| Crystal | Symmetry | Case | observed | Theory | Remark | Total magnetic moment per atom [μ_B/atom] |
|---|---|---|---|---|---|---|
| LaMnZn2 | P4/mmm | - | - | GGA-PBE | - | 0.80 |
| SmAsO4 | I41/a | - | - | GGA-PBEsol | - | 0.83 |
| BaMn2Bi2 | I4/mmm | on the lattice of BaMn2Sb2 | - | revTPSS | - | 0.00 |
| monoclinic NiMnCl2I2 | Cm | +0.8% strain applied along the [001] axis | - | LDA | - | 1.13 |
| cubic PbAgCoFe | F-43m | pressurized to 12 GPa | - | GGA-PBEsol | - | 1.01 |
| hexagonal ordered CrP0.5As0.5 | P-6m2 | pressurized to 1.5 GPa | - | GGA-PBE | - | 1.07 |
| cubic PtMnSb | P-43m | - | PtMnSb (C1_b half-Heusler, F-43m): saturation moment per atom 1.33 μB | SCAN | - | 1.44 |
| CuCl2 | - | sheet, +3% uniaxial strain in its plane, at right angles to a shortest lattice vector | - | PBEsol+U | doubtful: it relaxed to a cell whose proportions differ from the given one's by over 8% | 0.33 |
| cubic Fe4TiY | F-43m | - | - | r²SCAN | doubtful | 1.11 |
| CoCl2 | - | 2D form, uniaxially strained by +1.5% along a shortest lattice vector, transverse dimensions unchanged | - | r²SCAN | - | 1.00 |
| hexagonal NiV4Zr9 | P63/mmc | - | - | GGA-PBE | - | 0.00 |
| rhombohedral Fe4NiMgO8 | R3m | (0001) biaxial strain, ε = -1.6% | Fe4NiMgO8 (alloy, Fd-3m): saturation moment per atom 0.2132 μB (nanostructure, 5 K, SQUID saturation magnetization) | BLYP | not the ground state | 1.31 |
| La2FeTiO6 | P4/mmm | - | - | GGA-PBE | - | 0.33 |
| orthorhombic Cr2SbBr2I | Pmm2 | - | - | LDA | doubtful: the k-mesh, or the interpolation on it, may be too coarse | 1.10 |
| CrAlBr6 | - | sheet | - | GGA-PBEsol | - | 0.38 |
| L12-ordered Fe3Pt | - | - | saturation moment per atom 2.2 μB (Cu3Au (L1_2) type, ordered, extrapolated to 0 K, magnetization) | GGA-PBE | - | 2.13 |
| tetragonal VCoSr2O6 | P4/mmm | - | - | GGA-PBEsol | - | 0.19 |
| La3Fe2AlO9 | Cmmm | - | - | r²SCAN | - | 0.53 |
| orthorhombic IrV2B2 | Pnnm | - | - | GGA-PBE | - | 0.00 |
| CoAgCu2 | C2/m | +3% biaxial strain in the (001) plane | - | GGA-PBE | - | 0.40 |
| W3MoCrN5 | P3m1 | - | - | GGA-PBEsol | doubtful | 0.07 |
| tetrataenite (FeNi) | - | pressurized to 1.5 GPa | Fe0.5Ni0.5 (alloy, Fm-3m) at ambient pressure: saturation moment per atom 1.69 μB (experimental value quoted from Swartzendruber et al.) | GGA-PBEsol | - | 1.56 |
| Heusler MnNi2Ge | Fm-3m | pressurized to 3 GPa | - | r²SCAN | - | 1.07 |
| trigonal Zn4Co3MgO8 | P3m1 | - | - | r²SCAN | - | 0.19 |
| monoclinic Ni2FeMn | C2/m | -1% strain applied along the [100] axis | - | GGA-PBEsol | not the ground state | 1.33 |
| trigonal Al6AgCo3Pt2 | P-3m1 | - | - | SCAN | - | 0.37 |
| trigonal TiInAs2 | P3m1 | - | - | HSE03 | - | 0.25 |
| TiFeCoNi | Pmm2 | - | - | GGA-PBEsol | - | 0.82 |
| Ca3FeCoO6 | R-3c | - | - | r²SCAN | - | 0.81 |
| orthorhombic Ni5Co4Fe3 | Pmm2 | - | - | GGA-PBE | - | 1.45 |
| cubic CoAl | Pm-3m | lattice fixed to that of HfCo | - | GGA-PBEsol | - | 0.18 |
| Co3Pd | Imm2 | -1% uniaxial strain along [100] | - | GGA-PBEsol | - | 1.36 |